{"formula": "Mg2RhAl", "sg": "P4mm", "xc": "r2SCAN", "spectral width of the indefinite-permittivity range [eV]": 0.00, "average imaginary part of the interband relative permittivity (800–2500 nm)": 41}
{"formula": "BaSc2O4", "sg": "#63", "xc": "r2SCAN", "volume per atom [Å3/atom]": 13.5, "lab value": "BaSc2O4 (C2/c): volume = 14.05 Å³/atom (diffraction)"}
{"formula": "molybdenum sulfide selenide", "sg": "#187", "xc": "r2SCAN+rVV10", "rigidity modulus [GPa]": 37.3, "elastic modulus (E) [GPa]": 91.0, "Poisson's coefficient ν": 0.22, "theoretical density [g cm⁻³]": 5.93, "bulk modulus [GPa]": 39.6, "universal elastic anisotropy (AU)": 4.7}
{"formula": "Mg2In2Te5", "sg": "P-3m1", "xc": "r2SCAN+rVV10", "NN In–Te separation [Å]": 2.71, "NN Mg–Te separation [Å]": 2.89}
{"formula": "Ag6Au2Al", "sg": "#12", "xc": "r2SCAN", "volume per atom [Å3/atom]": 17.2}
{"formula": "C10H12N4O2SZn", "sg": "#2", "xc": "r2SCAN+rVV10", "NN Zn–O separation [Å]": 2.01}
{"formula": "VO2Te", "sg": "#12", "xc": "r2SCAN+U+rVV10", "mean V Bader volume [Å3]": 7.4, "mean O Bader volume [Å3]": 13.6, "mean Te Bader volume [Å3]": 29.6}
{"formula": "Sr2Au2Pb", "sg": "#65", "xc": "r2SCAN", "number of electrons in occupied 5d states per Au atom": 9.8, "centre of gravity of the occupied Au 5d states with respect to the Fermi energy [eV]": -4.55, "number of electrons in occupied 6s states per Pb atom": 1.8, "centre of gravity of the occupied Pb 6s states with respect to the Fermi energy [eV]": -8.47, "number of electrons in occupied 6p states per Pb atom": 3.4, "centre of gravity of the occupied Pb 6p states with respect to the Fermi energy [eV]": -1.55}
{"formula": "thallium tetrafluoroaluminate", "sg": "#140", "xc": "r2SCAN", "number of electrons in occupied 2p states per F atom": 5.7, "occupied F 2p band center relative to the valence band maximum [eV]": -3.16}
{"formula": "UPb3", "sg": "Pm-3m", "xc": "r2SCAN", "free-carrier plasma frequency [eV]": 5.23, "root mean square (RMS) electron velocity on the Fermi surface [×10⁵ m/s]": 7.11, "ρλ [×10⁻¹⁶ Ω m²]": 14.0}
{"formula": "Au5Al2", "sg": "C2/c", "xc": "r2SCAN", "principal EFG component Vzz at the Al site [×10²¹ V/m²]": -1.18, "aluminum electric field gradient (EFG) asymmetry parameter": 0.78, "magnitude of the Al quadrupole coupling constant [MHz]": 4.17, "Al NQR frequency ν_NQR (highest line) [MHz]": 1.14}
{"formula": "CuInS2", "sg": "P3m1", "xc": "HSE06", "computed bandgap energy [eV]": 0.00, "lab value": "CuInS2 (I-42d): band gap = 1.55 eV (bulk)"}
{"formula": "Mg7Ag2In", "sg": "#156", "xc": "r2SCAN", "imaginary dielectric function ε2 (interband only) at 3 eV": 6.5, "imaginary dielectric function ε2 (interband only) at 5 eV": 1.5}
{"formula": "Cs2Ca2NpO6", "sg": "C2/m", "xc": "r2SCAN+U", "μ0M [T]": 0.054}
{"formula": "Sr2SiTe2Se2", "sg": "P21/m", "xc": "r2SCAN+rVV10", "occupied Se 4p band center relative to the valence band maximum [eV]": -2.77}
{"formula": "Sc6TcTl2", "sg": "#189", "xc": "r2SCAN", "net spin moment [Bohr magnetons per atom]": 0.18}
{"formula": "ThAg2", "sg": "#191", "xc": "r2SCAN", "elastic tensor component C11 [GPa]": 162, "elastic tensor component C12 [GPa]": 75.3, "elastic tensor component C13 [GPa]": 58.9, "elastic tensor component C33 [GPa]": 116, "elastic tensor component C44 [GPa]": 32.5}
{"formula": "Mg2Ni2Sn", "sg": "#71", "xc": "r2SCAN", "rigidity modulus [GPa]": 39.0, "elastic modulus (E) [GPa]": 102, "Poisson's coefficient ν": 0.31, "theoretical density [g cm⁻³]": 5.72, "bulk modulus [GPa]": 83.4, "universal elastic anisotropy (AU)": 1.6}
{"formula": "NbV3W", "sg": "C2/m", "xc": "r2SCAN", "elastic tensor component C11 [GPa]": 208, "elastic tensor component C12 [GPa]": 150, "elastic tensor component C13 [GPa]": 146, "elastic tensor component C22 [GPa]": 212, "elastic tensor component C23 [GPa]": 153, "elastic tensor component C33 [GPa]": 198}
{"formula": "MoFeRuZn", "sg": "#216", "xc": "r2SCAN", "imaginary dielectric function ε2 (interband only) at 3 eV": 24, "imaginary dielectric function ε2 (interband only) at 5 eV": 9.5}
{"formula": "NiCuAl", "sg": "Pnma", "xc": "r2SCAN", "computed bandgap energy [eV]": 0.00}
{"formula": "ScPSe3", "sg": "#148", "xc": "r2SCAN+rVV10", "free-carrier plasma frequency [eV]": 2.04, "root mean square (RMS) electron velocity on the Fermi surface [×10⁵ m/s]": 3.03, "ρλ [×10⁻¹⁶ Ω m²]": 40.2, "lowest Drude plasma frequency [eV]": 0.69, "largest principal value of ωp [eV]": 2.46, "ρ0λ along the best axis [×10⁻¹⁶ Ω m²]": 28.9}
{"formula": "CsH2I3", "sg": "#2", "xc": "r2SCAN+rVV10", "average QTAIM charge of Cs [e]": 0.84, "average QTAIM charge of H [e]": 0.04, "average QTAIM charge of I [e]": -0.31}
{"formula": "ZnGa2Se2S2", "sg": "#1", "xc": "r2SCAN", "principal EFG component Vzz at the Zn site [×10²¹ V/m²]": 1.00, "zinc electric field gradient (EFG) asymmetry parameter": 0.26, "magnitude of the Zn quadrupole coupling constant [MHz]": 2.96, "Zn NQR frequency ν_NQR (highest line) [MHz]": 0.877}
{"formula": "Cr2RhIr", "sg": "#65", "xc": "r2SCAN", "imaginary dielectric function ε2 (interband only) at 3 eV": 25, "imaginary dielectric function ε2 (interband only) at 5 eV": 7.2}
{"formula": "RbAgPu2Te4", "sg": "#63", "xc": "r2SCAN+rVV10", "number of electrons in occupied 4p states per Rb atom": 6.0, "occupied Rb 4p band center relative to the valence band maximum [eV]": -11.23, "number of electrons in occupied 4d states per Ag atom": 9.9, "occupied Ag 4d band center relative to the valence band maximum [eV]": -4.35, "number of electrons in occupied 6d states per Pu atom": 2.1, "number of electrons in occupied 5f states per Pu atom": 5.4}
{"formula": "RbPbScF6", "sg": "Imma", "xc": "r2SCAN", "NN Sc–F separation [Å]": 1.99, "NN Pb–F separation [Å]": 2.39, "NN Rb–F separation [Å]": 2.96}
{"formula": "Rb2ZrCl4F2", "sg": "C2/m", "xc": "HSE06", "computed bandgap energy [eV]": 5.09}
{"formula": "C6H8N2O", "sg": "P21/c", "xc": "HSE06", "computed Eg (direct) [eV]": 4.27, "computed fundamental gap including spin–orbit effects [eV]": 4.27}
{"formula": "CuAlCr4Se8", "sg": "F-43m", "xc": "r2SCAN", "bulk modulus K [GPa]": 80}
{"formula": "La2PtGa10", "sg": "I4/mmm", "xc": "r2SCAN", "ħω_p (intraband, unscreened) [eV]": 3.46, "lowest of the three principal unscreened plasma energies [eV]": 2.39, "energy of the lowest plasmon mode [eV]": 13.83, "localised surface plasmon Q factor (−ε1/ε2) for 633 nm light": 0.11, "solar energy absorption of an opaque layer [%]": 37, "VLT (10 nm film) [%]": 16}
{"formula": "V2OF5", "sg": "#1", "xc": "r2SCAN+U", "effective density of states in the valence band at 300 K [cm^-3]": 3.8e+20, "spacing between the uppermost valence band and the next one of like spin [eV]": 0.04, "energy separation between the spin-up and spin-down valence-band maxima [eV]": 2.84}